Calculated properties

| Formula | Space group | Case | Functional | Remark | Result | expt. |
|---|---|---|---|---|---|---|
| Sn₄As₃ (tin arsenide) | R3̄m, No. 166 | Cd replacing Sn (3-fold site), site fraction 1/16 | GGA-PBE | - | substitution energy 0.21 eV | - |
| Y2AlSi2 | Immm | (100) surface, 12.2 Å film | GGA-PBE | - | mean distance to the nearest neighbour 2.679 Å; distance between the film's outermost nuclei 10.29 Å; shortest distance between two atoms 2.409 Å | - |
| WCTe | Cmc21 | sheet, 2 layers | PBE+D3(BJ) | - | density of states within about 0.2 eV of the Fermi level 0.464 states/eV per atom | - |
| GaAl₄AsP₄ | I4̄, No. 82 | - | r²SCAN | doubtful: it includes the strain energy of another functional's geometry | energy of mixing from GaAl4As5 and GaAl4P5 in the I-4 structure 5.351 meV/atom | - |
| trigonal Te | P3221 | - | PET-MAD-S 1.6 (machine-learned potential) | - | volume 36.5 Å³ per atom | volume 34.00 Å³/atom (diffraction) |
| (0001) corundum-type In₂O₃ surface | - | thickness t = 9.8 Å | revPBE | - | ionization potential 6.56 eV | In2O3 (Ia-3): ionisation energy 8.15 eV |
| (110) zinc-blende Si₀.₅Ge₀.₅ surface | - | 3.9 Å thick hydrogen-passivated film | rSCAN | - | calculated band gap 2.42 eV | Si0.5Ge0.5 (alloy, amorphous): optical gap 1.43 eV (film, hydrogenated a-Si,Ge:H, about 50 at.% Ge, magnetron sputtered, Tauc plot) |
| Si₁₂C₁₀SnGe | Amm2, No. 38 | - | MACE-MPA-0 (machine-learned potential) | - | volume 12.1 Å³ per atom | - |